DFT results

Calculations on Mo_Hf (8-fold site) in Hf5Si3 in P-31m, No. 162 (on 1 of 30 sublattice sites) with r²SCAN yield an average DOS within approximately ±0.4 eV of the Fermi level of 0.444 states/eV per atom.
Calculations on Au substituting for Pt (site 1 of 2) in D024 TiPt3 in P63/mmc (8.33% Au) with GGA-PBEsol yield an average DOS within approximately ±0.4 eV of the Fermi level of 0.610 states/eV per atom.
Calculations on a neutral F vacancy (2-fold site) in CsRbTeF6 in P3 (27-atom cell) with HSE06 yield a calculated maximum gap around the Fermi energy of 2.329 eV, a calculated gap between the highest occupied and lowest unoccupied levels of 2.329 eV, a cell spin magnetic moment of 1 Bohr magnetons and a maximum local spin moment of 0.235 Bohr magnetons.
With LDA, we obtain for Y4SnSbSeS in P2/m, No. 10 an atomic volume of 24.7 Å3/atom.
With LDA, we obtain for a (11-20) slab of CdZn2Se3 in P3m1, No. 156 (film thickness 4.1 Å) an E_vac − E_CBM of 3.94 eV.
With HSE06, we obtain for LTO La2NiO4 (remark: doubtful: the run may have ended in a false, metastable or unconverged electronic or spin state) a maximum local spin moment of 0.491 Bohr magnetons. As measured, it has an ordered moment of 1.7 μB (for Ni, roughly, by neutron diffraction).
With r2SCAN+SOC, we obtain for ordered Ir2Si0.75Ge0.25 in Pm, No. 6 (remark: doubtful: it includes the strain energy of another functional's geometry) a heat of formation of -0.35 eV atom⁻¹.
Calculations on V_Se⁰ (site 5 of 5) in Mg2Cd4SSe5 in Pm, No. 6 (48-atom simulation cell, with respect to the elemental phases) with r2SCAN+D4+SOC (remark: doubtful: it includes the strain energy of another functional's geometry) yield a defect formation energy of 3.97 eV.